Simulation summary

Cd6SeS2Te3 (P31m, #157) by PET-OMat-S (machine-learned potential) -> shear modulus (Hill average) 13.31 GPa, Young's modulus (Hill average) 36.00 GPa, highest zone-centre vibration of the computed cell 245.4 cm⁻¹, energy of mixing from Cd2STe and Cd2SeTe in the P3m1 structure -0.982 meV/atom, Poisson's ratio (Hill average) 0.352, longitudinal speed of sound in a polycrystal 3.335 km/s
nickel metavanadate (NiV2O6) (C2/m, #12), 2D form, 2 layers by DFT (LDA) -> ionization energy 6.52 eV
B20 PtAl (P213) by SCAN (remark: doubtful) -> density of states within about 0.4 eV of the Fermi level 0.154 states/eV per atom
monoclinic copper germanium sulfide, (010) slab, 16.7 Å film by DFT (r2SCAN) -> calculated smallest direct gap 0.697 eV; vs expt.: bulk Cu2GeS3 (Cc): band gap = 1.59 eV (exciton photoluminescence)
RuCoNiGe6 (P3m1, #156), (11-20) slab, 8.1 Å film by DFT (PBE) -> density of states within about 0.2 eV of the Fermi level 0.631 states/eV per atom
BaPbTi2O6 (Pmm2, #25) by hybrid DFT (HSE06) -> calculated widest gap near the Fermi level 3.277 eV, calculated gap between filled and empty levels 3.277 eV
TaNbVN3 (Amm2, #38), neutral vanadium vacancy, 30-atom cell by DFT (PBE) -> density of states within about 0.4 eV of the Fermi level 0.298 states/eV per atom
CoFe (R-3m, #166), (11-20) slab, 3.7 Å film by DFT (PBEsol) -> mean distance to the nearest neighbour 2.342 Å, distance between the film's outermost nuclei 2.380 Å, shortest distance between two atoms 2.224 Å
PbSnSe2 (R-3m, #166), (11-20) slab, 8.5 Å film by HSE06@PBE -> ionization energy 4.79 eV
BiSb3STe5 (Cm), sheet, 2 layers by PBE+D3(BJ) -> mean distance to the nearest neighbour 2.812 Å, height between the outermost atoms 9.742 Å, mean spacing of the layers 6.150 Å
Ni2GeSi, (010) film, about 12 Å thick (on the ordered crystal's own axes) by DFT (PBE) -> density of states within about 0.2 eV of the Fermi level 0.515 states/eV per atom
gallium(II) sulfide (GaS) (R-3m, #166), 2D form, 3 layers by PBE+D3(BJ) -> calculated band gap 1.79 eV; vs expt.: GaS (3-layer polytype, R-3m): band gap = 2.55 eV (film, room-temperature photoluminescence)
C54 TiGe2 (Fddd), (010) surface, 8.5 Å film by DFT (PBEsol) -> mean distance to the nearest neighbour 2.580 Å, distance between the film's outermost nuclei 7.475 Å, shortest distance between two atoms 2.547 Å
Mg2CdZnO4 (P3m1), (11-20) surface, 6.7 Å film by DFT (PBE) -> surface energy 0.93 J/m2
RuIr3O8 (Cmmm) by SevenNet-l3i5 (machine-learned potential) -> bulk modulus 256 GPa
In2Ga2AlP5 (Cm, #8), (010) slab, 7.9 Å film by DFT (PBEsol) -> surface energy 0.78 J/m2
Hf2TiZrO8 (P-42m, #111) by DFT (PBEsol) (remark: doubtful: the cell and its end members may not have kept one structure) -> energy of mixing from Hf3ZrO8 and Ti3ZrO8 in the P-42m structure -30.88 meV/atom
In2AsSb (P-4m2, #115), tin dopant on an indium site (next to 4 As), 25% Sn by DFT (LDA) -> lattice constant a 4.521 Å, lattice constant c 12.24 Å, mean distance from the doped site to its 4 nearest neighbours 2.668 Å, change in volume per atom 2.413 %
MgZnO2 (Pmc21, #26), (010) slab, 11.2 Å film by DFT (r2SCAN) -> mean distance to the nearest neighbour 1.927 Å, distance between the film's outermost nuclei 9.293 Å, shortest distance between two atoms 1.881 Å
SnGe3 (Fmm2, #42), neutral tin vacancy, 32-atom cell, Sn-rich by MACE-MPA-0 (machine-learned potential) -> defect formation energy 1.54 eV
Si5GeN8 (Pm, #6) by PBE0@PBE -> calculated widest gap near the Fermi level 6.177 eV, calculated gap between filled and empty levels 6.177 eV
WC-type niobium nitride (P-6m2, #187), sulfur dopant on a nitrogen site, 25% S by LAK -> density of states within about 0.4 eV of the Fermi level 0.234 states/eV per atom
BST50 (BaSrTi2O6) (Amm2, #38), indium dopant on a titanium site, 1 in 6 by DFT (r2SCAN) -> substitution energy 7.07 eV
TaNbC (P3m1, #156), (11-20) slab, 6.3 Å film by DFT (PBE) -> surface energy 3.30 J/m2
Sc3CoC4 (Immm, #71), (100) slab, 8.5 Å film by DFT (LDA) (remark: doubtful: it includes the strain energy of another functional's geometry) -> surface energy 2.58 J/m2
diamond-cubic Ge (Fd-3m), (001) surface, 21.3 Å film, hydrogen-capped by rSCAN -> electron affinity 3.76 eV
LaTaN2F2 (Cmc21) by DFT (PBE) -> mean electron mass 1.41 m_e
β-silver aluminate, (010) slab, 3.4 Å film by HSE06@PBE -> ionization energy 7.32 eV
Ga3AlP2As2 (Cm, #8), (010) slab, 6.0 Å film by MS2 -> electron affinity 4.93 eV
HfPtSe2Te2 (Pm), sheet, 1 layer by optB88-vdW -> density of states within about 0.2 eV of the Fermi level 0.227 states/eV per atom
NbMo3Se8 (Pmm2, #25), chlorine dopant on a selenium site (site 3 of 4), 1 in 16 by GFN1-xTB (tight binding) -> density of states within about 0.4 eV of the Fermi level 0.403 states/eV per atom
WSeTe (P-6m2), neutral Se-on-W antisite (next to 6 Se), 24-atom cell, from the pure elements by PET-OMat-S+D3(BJ) (machine-learned potential) -> defect formation energy 3.57 eV